compound  symmetry  case  functional  bulk modulus B_0 [GPa]  measured
AlInO3  R32  -  SevenNet-l3i5 (machine-learned potential)  189  -
SiC  R-3m  -  DFT (PBE)  192  SiC (β (cubic), F-43m): bulk modulus 224 GPa
NaBeAs  P63/mmc  -  DFT (PBE)  45  -
Nb3W3Al2  Pmm2  -  PET-MAD-S 1.6 (machine-learned potential)  174  -
GaAl2Sb2As  Imm2  -  MACE-MPA-0 (machine-learned potential)  54  -
C4Mo3Nb3  P4mm  -  MACE-MPA-0 (machine-learned potential)  324  -
half-Heusler FeSbTa  F-43m  -  DFT (PBEsol)  192  -
AuAgPb2  Fm-3m  -  DFT (PBE)  58  -
N5NbTa4  P-6m2  -  PET-MAD-S 1.6 (machine-learned potential)  269  -
MoSeTe  P6_3mc  -  rev-vdW-DF2  44  -
TaWMo2  P2/m  -  PET-OMAD-S (machine-learned potential)  249  -
Cd3HgSe6Zn2  Cm  -  PET-OMAD-S (machine-learned potential)  54  -
HfN3TaTi  P-3m1  P-3m1 atomic arrangement with 33% mixed pairs  MACE-MPA-0 (machine-learned potential)  279  -
BiInNi6  Pmm2  -  PET-OMat-S (machine-learned potential)  139  -
rutile magnesium fluoride  -  -  DFT (r2SCAN)  109  bulk modulus 97.1 GPa (rutile, single crystal, 298 K, isothermal, pressure derivative fixed at 5.1, high-pressure X-ray diffraction)
AlBIn4P6  P3m1  -  PET-OMAD-S (machine-learned potential)  73  -
CdSeTe3Zn3  P3m1  -  Stillinger-Weber (force field)  53  -
Ge5N8Si  F-43m  -  PET-MAD-S 1.6 (machine-learned potential)  256  -
Sr2PVO6  P4/mmm  -  MACE-MPA-0 (machine-learned potential)  139  -
cubic perovskite CsCaBr3  Pm-3m  -  revTPSS  20  -
CdTe5Zn4  R3m  -  Stillinger-Weber (force field)  50  -
rocksalt tin antimonide  Fm-3m  -  DFT (PBEsol)  59  -
SnCdS2  P4/mmm  -  DFT (PBEsol)  70  -
N4Ti3Y  Pm-3m  -  DFT (PBE)  230  -
AlInSb2  P3m1  -  DFT (PBEsol)  48  -
CaO6Sn2Sr  P4/mmm  -  DFT (PBEsol)  159  -
L12 LaPb3  Pm-3m  -  DFT (PBE)  47  -
Fe3NRh  Pm-3m  -  RPBE  166  -
Ge3N8Sn3  R3  -  PET-OMat-S (machine-learned potential)  123  -
SnC7  P-43m  -  DFT (PBEsol)  284  -
As2Li5NTi  P4/mmm  -  MACE-MPA-0 (machine-learned potential)  48  -
CoFeNi  Imm2  -  PET-OMat-S (machine-learned potential)  167  CoFeNi (alloy, Fm-3m): bulk modulus 177 GPa (from single-crystal sound velocities)